Simulation summary

With WC, we obtain for a Pt-on-Cr substitution (PtCr) in CdCr₂S₄ thiospinel (Pt doping level: 25%) (remark: doubtful: the moment doesn't fit the electron count, so bands are partly filled on this k-mesh) a total spin moment per cell of 8.234 Bohr magnetons and a maximum site-projected spin moment of 2.723 Bohr magnetons.
With GGA-PBE, we obtain for Hf₂NbZr₂N₅ (C2/m, #12) an average volume per atom of 11.7 Å³/atom.
Calculations on the (010) surface of orthorhombic PtSi (Pnma) (5.5 Å film) with r2SCAN+rVV10 (remark: doubtful: it includes the strain energy of another functional's geometry) yield a surface formation energy of 1.79 J/m².
Calculations on InGaS₃ (R3c, #161) with r²SCAN yield an average volume per atom of 20.2 Å³/atom.
With GGA-PBE, we obtain for HfTiN (010) (Cmmm, #65) (15.0-Å-thick slab) a WF of 3.54 eV.
Calculations on a neutral H interstitial (Hᵢ) in ordered Ge₀.₈₇₅Si₀.₁₂₅ (R3m, #160) (silicon-rich, 32 atoms/cell) with MACE-MPA-0 (machine-learned potential) yield an energy of formation of 0.99 eV.
With GGA-PBEsol, we obtain for the (100) surface of BaCu2PAs (I4mm) (6.1 Å film) a WF of 3.86 eV.
Calculations on Ge₂SiCN₄O₂ (P1, #1) with GGA-PBEsol yield a mean nearest-neighbour (NN) distance of carbon for a coordination number of 4 of 1.460 Å.
Calculations on the neutral Sn vacancy (VSn) in cubic Mg₂Sn (magnesium-rich, 24 atoms/cell) with GGA-PBEsol yield an energy of formation of 1.54 eV.
With DFT-LDA, we obtain for TaRe (Cmmm, #65) a cell length a of 3.145 Å, a length of lattice vector b of 4.517 Å and a unit-cell edge length c of 4.396 Å.
With PET-OMAD-S (machine-learned potential), we obtain for YSc₂InN₄ (I4/mmm, #139) a G_VRH of 116.7 GPa, an E_VRH of 288.6 GPa, a C11 of 333.0 GPa, a C12 of 91.00 GPa, a C13 of 114.9 GPa and a C33 of 337.9 GPa.
With GGA-PBE, we obtain for GaAlNAs (112̄0) (P3m1, #156) (10.8-Å-thick slab) a surface formation energy of -0.05 J/m².
Measurements on SiO2 (P42/mnm) find an optical gap of 8.75 eV (single crystal, 290 K, optical absorption threshold). With DFT-LDA, we obtain for SiO₂ (C222₁, #20) a calculated direct gap Eg,dir of 5.522 eV.
Calculations on ScCu₃In₂O₆ (C2/m, #12) with r2SCAN+rVV10 (remark: doubtful) yield a hole effective mass mh* harmonically averaged over directions of 2.818 m0.
Calculations on a C-on-As substitution (CAs) in a sheet of BAs (1 in every 16 substituted) with GGA-PBEsol yield a maximum site-projected spin moment of 0.015 Bohr magnetons.
Calculations on a Se-on-Br substitution (SeBr) in a sheet of Y₂C₂IBr (1 in every 4 substituted) with r²SCAN (remark: doubtful: it includes the strain energy of another functional's geometry) yield a substitutional energy of 0.86 eV.
Calculations on the (001) surface of CoNiAl2 (P21) (13.7 Å film) with r²SCAN (remark: doubtful: it includes the strain energy of another functional's geometry) yield a surface formation energy of 2.71 J/m².
With GGA-PBEsol, we obtain for the neutral Mg vacancy (VMg) (site 5 of 7) in Mg₁₄ZnAl (Amm2, #38) (32-atom simulation cell, with respect to the elemental phases) (remark: doubtful: it includes the strain energy of another functional's geometry) an energy of formation of 0.98 eV.
Calculations on a sheet of Hf2SeSTe2 with GGA-PBEsol (remark: doubtful: it includes the strain energy of another functional's geometry) yield an E_mix (reference: HfSeTe and HfSTe sheets of the same type) of -0.558 meV per atom.
With PET-OMat-S (machine-learned potential), we obtain for a 2D sheet of Bi₂Sb₃AsSe₂Te₇ an E_mix (reference: Bi₂Sb₄Se₂Te₇ and Bi₂As₄Se₂Te₇ sheets of the same type) of 5.765 meV per atom.
With GGA-PBEsol, we obtain for a N-on-O substitution (NO) (4-fold site) in InCu₇O₄ (P2/m, #10) (1 in every 8 substituted) a substitutional energy of 1.91 eV.
Calculations on InGaSe2 (P-3m1) with MACE-MPA-0+D3(BJ) (machine-learned potential) yield a G_VRH of 18.14 GPa, an E_VRH of 46.04 GPa, a C11 of 76.96 GPa, a C12 of 27.22 GPa, a C13 of 11.95 GPa and a C33 of 52.49 GPa.
Calculations on the (110) surface of CuZr2 (I4/mmm) (6.8 Å film) with GGA-PBEsol yield a WF of 3.91 eV.
Calculations on the neutral Mg vacancy (VMg) in ordered Mg₀.₇₅Cd₀.₂₅O (Pm3̄m, #221) (32-atom simulation cell, with respect to the elemental phases) with PET-OMat-S (machine-learned potential) yield an energy of formation of 5.62 eV.
With GGA-PBEsol, we obtain for ordered Ta₀.₇₅Nb₀.₂₅Cr₂ (P3m1, #156) an average volume per atom of 13.5 Å³/atom.
Calculations on a (110) slab of Cs₂PtBr₆ (about 8 Å thick, orientation given in the ordered crystal's axes, with iodine in place of the outermost bromine) with PW91 yield a VBM depth below vacuum of 5.78 eV.
With HSE, we obtain for a sheet of CrSBr (Pmmn) (1 layer) a maximum site-projected spin moment of 3.091 Bohr magnetons.
With GGA-PBE, we obtain for the (100) surface of CaSrO4 (I422) (4.9 Å film) (remark: doubtful: it includes the strain energy of another functional's geometry) a surface formation energy of 0.88 J/m².
Calculations on the neutral Te vacancy (VTe) in ordered MoSe₁.₅Te₀.₅ (P3̄m1, #164) (36-atom simulation cell, with respect to the elemental phases) with GGA-PBE (remark: doubtful: it includes the strain energy of another functional's geometry) yield an energy of formation of 1.33 eV.
With r²SCAN, we obtain for CaCuP (112̄0) (P6₃/mmc, #194) (8.0-Å-thick slab) a mean NN distance of 2.446 Å, a geometric slab thickness excluding atomic radii of 5.984 Å and a separation of the closest pair of atoms of 2.211 Å.
Experiment gives Cu (fcc, Fm-3m) a mean surface energy of 1.75 J/m². With GGA-PBE, we obtain for the (110) surface of Cu (Fm-3m) (6.3 Å film) (remark: doubtful: it includes the strain energy of another functional's geometry) a surface formation energy of 1.51 J/m².
Calculations on the (010) surface of InGa2AlP4 (Cm) (9.8 Å film) with GGA-PBEsol yield a CBM depth below vacuum of 3.94 eV.